[MGGAC] Nb₂V₃Al (R3̄m, #166), molybdenum on the vanadium site, 1 in 12: DOS near E_F (about ±0.4 eV) = 0.985 states/eV per atom
[HSE] (100)-oriented Cu₂InFeSe₄ surface (I4̄2m, #121), 11.3 Å film (remark: doubtful: this k-mesh is coarse for a metal): E_vac − E_F = 5.41 eV
[HLE17] CoNi, film with its surfaces parallel to the (001) planes, about 8 Å thick ({10-11} on the underlying hexagonal axes), with Ir for the outermost Co: total magnetic moment per atom = 0.94 μB/atom
[r²SCAN] Rb₂MgCrH₆ (P3̄m1, #164): total magnetic moment per atom = 0.20 μB/atom
[GGA-PBEsol] D019 Fe₃Ge (P6₃/mmc, #194): total magnetic moment per atom = 1.55 μB/atom; vs expt.: net moment = 1.64 μB/atom (give or take 0.09, at 5 K, by vibrating-sample magnetometry, on a polycrystal)
[GLLB-SC] ordered MgAs₁.₇₅P₀.₂₅ (P1, #1): m_e* = 0.49 m0
[r²SCAN] IrRhCoCu (P3m1, #156), platinum on the cobalt site, 1 in 9: DOS near E_F (about ±0.4 eV) = 0.762 states/eV per atom, spin polarization near E_F = -12.42 %, cell spin magnetic moment = 28.47 Bohr magnetons, maximum spin magnetic moment on a single atom = 2.139 Bohr magnetons
[r²SCAN+SOC] PdRhSe₃ (R3̄, #148), scandium on the rhodium site, 1 in 6: DOS near E_F (about ±0.4 eV) = 0.531 states/eV per atom
[BEEF-vdW] (101̄0)-oriented Ba₂Cu₆P₃ surface (P6̄2m, #189), 6.7 Å film: E_vac − E_F = 2.81 eV
[GGA-PBEsol] (001)-oriented In₂SnBr₂I₂ surface (C2/m, #12), 15.0 Å film: electron affinity χ = 3.40 eV
[r²SCAN] V2W (P63/mmc), (10-10) surface, 8.5 Å film: mean NN distance = 2.476 angstrom, film thickness measured between the outermost atomic centers = 7.303 angstrom, smallest interatomic separation = 2.081 angstrom
[LAK] BeCd3Te2Se2 (Cmm2): m_e* = 0.14 m0
[LDA] (010)-oriented HfZr₂Rh₃ surface (Immm, #71), 8.7 Å film: E_vac − E_F = 3.93 eV
[vdW-DF2] Mg12PtIn3 (P4/mmm), neutral Pt interstitial, 32-atom cell: DOS near E_F (about ±0.4 eV) = 0.399 states/eV per atom
[GGA-PBEsol] (101̄0)-oriented YbFe₂ surface (P6₃/mmc, #194), 4.3 Å film: maximum spin magnetic moment on a single atom = 2.479 Bohr magnetons
[HSE06+D3(BJ)] TaPtTe₅ (Cmcm, #63), neutral interstitial hydrogen, 42-atom cell, from the pure elements (remark: doubtful: it includes the strain energy of another functional's geometry): defect formation enthalpy ΔH_f = 0.72 eV